{"compound": "Ti₃SnO₈", "space_group": "P2", "system": "Cl dopant on an O site (site 2 of 4), substitution level 1/32", "method": "r²SCAN", "a [Å]": 4.632, "cell parameter along the b axis [Å]": 5.623, "lattice constant c [Å]": 5.028, "average distance from the impurity site to the 3 nearest atoms [Å]": 2.366, "ΔV_atom/V_atom [%]": 2.478}
{"compound": "ZrRhCuSi2", "space_group": "I-4m2", "system": "neutral Zr-on-Rh antisite, 25-atom cell, from the pure elements", "method": "HSE", "remark": "doubtful: it includes the strain energy of another functional's geometry", "formation energy [eV]": 2.6}
{"compound": "TiMo₃Ge₇Si", "space_group": "Pm", "method": "LDA", "density of states within about 0.4 eV of the Fermi energy [states/eV per atom]": 0.403}
{"compound": "V4AuAsN2", "space_group": "P-6m2", "system": "(11-20) surface, 4.5 Å film", "method": "r²SCAN", "surface energy [J/m2]": 1.8}
{"compound": "CoAl₂", "space_group": "P4/mmm", "method": "GGA-PBEsol", "density of states within about 0.4 eV of the Fermi energy [states/eV per atom]": 0.451}
{"compound": "Fe₄Pd₃Ni(010) slab", "space_group": "C2/m", "system": "film 5.4 angstroms in thickness", "method": "SevenNet-0 (machine-learned potential)", "surface energy [J/m2]": 2.0}
{"compound": "BaAgAsTe3", "space_group": "P21/m", "method": "HSE", "computed band gap [eV]": 0.5}
{"compound": "Pb₃SnSeTe₃", "space_group": "R3m", "system": "As dopant on a Te site (site 1 of 3), substitution level 1/12", "method": "GGA-PBEsol", "computed energy separation between the highest filled and lowest empty states [eV]": 0.000}
{"compound": "fluorite-type cobalt disilicide", "space_group": "Fm-3m", "method": "PET-OMat-S (machine-learned potential)", "VRH shear modulus G [GPa]": 79.52, "VRH Young's modulus [GPa]": 207.7, "second-order elastic constant C11 [GPa]": 253.9, "second-order elastic constant C12 [GPa]": 140.2, "second-order elastic constant C44 [GPa]": 99.59, "Poisson's ratio (Voigt–Reuss–Hill average)": 0.306, "observed": "Young's modulus 160 GPa, C11 225 GPa (single crystal, 298 K, ultrasonic), C12 138 GPa (single crystal, 298 K, ultrasonic), C44 84 GPa (single crystal, 298 K, ultrasonic)"}
{"compound": "Pt₃Ge₂Si₂", "space_group": "C2/m", "method": "PET-OMAD-S (machine-learned potential)", "average volume per atom [Å³ per atom]": 16}
{"compound": "Pb4S3Se", "space_group": "P-1", "system": "neutral Se vacancy, 32-atom cell", "method": "DD-PBE0", "computed largest gap near E_F [eV]": 0.387, "computed energy separation between the highest filled and lowest empty states [eV]": 0.387}
{"compound": "Ti₃C₂Si", "space_group": "P6₃/mmc", "system": "Na dopant on a Si site, substitution level 1/8", "method": "r²SCAN", "a [Å]": 3.079, "lattice constant c [Å]": 17.80, "average distance from the impurity site to the 6 nearest atoms [Å]": 2.818, "ΔV_atom/V_atom [%]": 1.450}
{"compound": "NaLiTe(100) slab", "space_group": "P4/nmm", "system": "film 6.7 angstroms in thickness", "method": "r²SCAN", "ionization potential (IP) [eV]": 4.8}
{"compound": "Rb₃O₄F(100) slab", "space_group": "I4/mmm", "system": "film 4.0 angstroms in thickness", "method": "LDA", "WF [eV]": 3.7}
{"compound": "La₂Ni₃IrGe₄", "space_group": "P4mm", "method": "v2-sregTM", "density of states within about 0.4 eV of the Fermi energy [states/eV per atom]": 0.677}
{"compound": "In₆As₅Sb", "space_group": "C2", "system": "neutral In on the As site (site 4 of 5), 36 atoms per supercell, pure elements as reference", "method": "SevenNet-l3i5 (machine-learned potential)", "formation energy [eV]": 1.4}
{"compound": "Ga₂Al₅SiP₂Sb₆", "space_group": "Cm", "system": "middle pair", "method": "r²SCAN+D3(BJ)", "remark": "doubtful: it includes the strain energy of another functional's geometry", "pair interaction energy (negative = attractive) [eV]": -0.102}
{"compound": "Rh₂Pt", "space_group": "P-3m1", "system": "Ir dopant on a Pt site, substitution level 1/9", "method": "LDA", "density of states within about 0.4 eV of the Fermi energy [states/eV per atom]": 1.526}
{"compound": "1T-vanadium(IV) selenide", "space_group": "P-3m1", "system": "N dopant on a Se site, substitution level 1/18", "method": "rVV10", "ΔE_sub [eV]": 0.3}
{"compound": "CsKC₂(010) slab", "space_group": "Pnma", "system": "film 8.8 angstroms in thickness", "method": "HSE", "average nearest-neighbor distance ⟨d_NN⟩ [Å]": 2.137, "distance between the top and bottom atomic planes of the slab [Å]": 6.063, "shortest interatomic distance [Å]": 1.257}
{"compound": "TaTcIrAl", "space_group": "F-43m", "method": "r²SCAN", "a [Å]": 6.197}
{"compound": "LiBa₂AlS₄", "space_group": "P2₁/m", "method": "r²SCAN+D4", "electron band mass [m0]": 0.50}
{"compound": "tetrataenite (FeNi)", "method": "GGA-PBEsol", "net magnetization [μ_B/atom]": 1.6, "observed": "FeNi (alloy, Fm-3m): saturation moment per atom 1.64 μB (magnetic induction)"}
{"compound": "Cd3HgSe2Te2", "space_group": "Pm", "system": "P substituting for Se (next to 3 Cd and 1 Hg), 1 in 8", "method": "MACE-MPA-0 (machine-learned potential)", "ΔE_sub [eV]": 1.2}
{"compound": "NiAlP", "system": "(110)-oriented slab, film thickness ~12 Å, plane indexed on the ordered lattice, In replacing the outermost Al atoms", "method": "HSE", "computed band gap [eV]": 0.0}
{"compound": "Ca₄O₃F₂(001) slab", "space_group": "C2/m", "system": "film 14.3 angstroms in thickness", "method": "HSE03", "ionization potential (IP) [eV]": 5.9}
{"compound": "Ti₆Bi₂P", "system": "(10-10)-oriented slab, thickness ≈ 12 Å, indices referred to the ordered cell", "method": "LDA", "remark": "doubtful: the average over energy may be far from the value at the Fermi level itself, and can even change the other way", "density of states within about 0.2 eV of the Fermi energy [states/eV per atom]": 0.876}
{"compound": "ZrTi₂NiSi₄", "space_group": "Pm", "system": "W dopant on a Zr site, substitution level 1/4", "method": "GGA-PBEsol", "ΔE_sub [eV]": 1.6}
{"compound": "ZnIn₂SnO₆", "space_group": "R3", "system": "Ge dopant on a Sn site, substitution level 1/7", "method": "LDA", "remark": "doubtful: it includes the strain energy of another functional's geometry", "ΔE_sub [eV]": -0.3}
{"compound": "B2 HfRu", "space_group": "Pm-3m", "system": "(110) surface, 9.1 Å film", "method": "GGA-PBEsol", "density of states within about 0.2 eV of the Fermi energy [states/eV per atom]": 0.617}
{"compound": "SrZn₂(10-10) slab", "space_group": "P6₃/mmc", "system": "film 10.0 angstroms in thickness", "method": "SOGGA", "density of states within about 0.2 eV of the Fermi energy [states/eV per atom]": 0.648}
{"compound": "TaNbAgS₄", "space_group": "P3m1", "system": "two-dimensional structure, 1 ML", "method": "HSE06+D3(BJ)", "computed band gap [eV]": 0.0}